Calculated properties

We ran DFT-PBEsol on MnGa2Al6 (space group P-62c) and found that its electronic density of states near the Fermi level (within about 0.4 eV) is 0.309 states/eV per atom, its Hill-averaged shear modulus GH is 63.75 GPa, its Hill-averaged Young's modulus is 156.6 GPa, its frequency of the highest optical mode at Γ in the computed cell is 342.5 1/cm, its E_rel (reference: P-62m ordering, 0% unlike pairs) is 58.73 meV atom⁻¹ and its isotropic Poisson ratio (VRH) is 0.228.
We ran vdW-DF-cx on HfZrMoTiO8 (space group P222) and found that its net magnetic moment μ is 0.17 μB per atom.
When LuSe5 (space group Cmcm) (on the lattice of ScSe5) is calculated with v2-sregTM, the electronic density of states near the Fermi level (within about 0.4 eV) is 0.351 states/eV per atom.
When carbon disulphide (CS2) (space group P4_2/mnm) is calculated with r²SCAN+D3(BJ) (remark: doubtful), the conduction-band effective mass is 1.51 m_e.
When Cs2Pt4SeS5 (space group Cm) is calculated with GW (G0W0@HSE06), the computed minimum direct energy gap is 2.533 eV.
We ran DFT-PBEsol on FePd4 (space group I4/m) (spins parallel) and found that its cell parameter a is 6.064 angstrom, its c lattice constant is 3.838 angstrom, its theoretical density is 11.33 g/cc and its mean nearest-neighbour distance is 2.694 angstrom.
When zirconium silicon sulfide (ZrSiS) (space group P4/nmm) (-3% biaxial strain in the (110) plane, other dimensions held) is calculated with DFT-r2SCAN, the elastic strain energy is 36.17 meV atom⁻¹ and the average in-plane normal stress (+ tensile, − compressive) is -12.24 GPa.
We ran MACE-MPA-0 (machine-learned potential) on Cs5AgO2Te (space group P4/mmm) and found that its mean atomic volume is 40.2 Å³/atom.
We ran OFR2 on PdSnS2Te (space group C2/m) (remark: doubtful: it includes the strain energy of another functional's geometry) and found that its formation energy per atom is -0.35 eV per atom.
We ran SCAN on Pt5Sn2 (space group P4/mmm) and found that its computed E_gap is 0.00 eV.
When Lu3Ta2N5O2 (space group I4/mmm) is calculated with DFT-HSE06 (remark: doubtful: it includes the strain energy of another functional's geometry), the formation energy per atom is -1.83 eV per atom.
We ran DFT-HSE06 on davemaoite (monocalcium silicate) (space group Pm-3m) and found that its computed E_gap is 5.83 eV.
We ran DFT-r2SCAN on AuAlSnSe4 (space group C2) (I-4 order) and found that its median optical excitation energy is 4.273 eV.
We ran DFT-HSE06 on NbRu5CoAl5 (space group I-4m2) (at 3 GPa) and found that its mean atomic volume is 13.1 Å³/atom.
We ran LDA+SOC on tungsten disulphide (WS2) (space group P-6m2) (at 3 GPa) and found that its mean atomic volume is 17.9 Å³/atom. Experiment gives WS2 (R3m) at ambient pressure a volume of 17.74 Å³/atom (diffraction).
We ran DFT-PBEsol on Al5P2AsSb2 (space group Imm2) and found that its harmonic average of the effective mass of holes over crystal directions is 0.241 m_e.
We ran AM05 on Ag12CuIn3 (space group P4/mmm) (+2.4% uniaxial strain along [110]) and found that its electronic density of states near the Fermi level (within about 0.4 eV) is 0.286 states/eV per atom.
When NaZnP (space group P-6m2) is calculated with r²SCAN0+SOC, the mean atomic volume is 20.7 Å³/atom.
When Pb2MgZnS4 (space group Pm) (on the lattice of Pb2MgZnSe4) is calculated with DFT (LDA) (remark: doubtful: a control may not isolate what it is meant to, or may not be quite as described), the conduction-band effective mass is 0.52 m_e.
When HfZrSi2O8 (space group P422) is calculated with DFT-PBEsol, the mean atomic volume is 9.6 Å³/atom.
When tetragonal SiS2 (space group I-42d) is calculated with DFT-HSE06, the mean atomic volume is 22.6 Å³/atom. In the lab, it shows a volume of 21.34 Å³/atom (diffraction).
We ran DD-RSH-CAM on Li3MoO3H3 (space group R3) and found that its computed minimum direct energy gap is 5.375 eV.
When VPt2S6 (space group P-3m1) is calculated with rev-vdW-DF2, the electronic density of states near the Fermi level (within about 0.2 eV) is 0.290 states/eV per atom, the spin polarization near the Fermi level is 71.31 %, the largest local spin magnetic moment μ_spin is 1.211 μB, the MAE per atom (> 0 for easy axis) is 0.013 meV atom⁻¹, the MAE per unit volume (positive for easy-axis anisotropy) is 0.111 MJ/m³ and the atomic orbital magnetic moment (most magnetic element) is -0.024 μB.
We ran HSE06+D3 on ordered GaSe0.75S0.25 (space group P6_3mc) (at 1.5 GPa) and found that its computed minimum direct energy gap is 1.997 eV.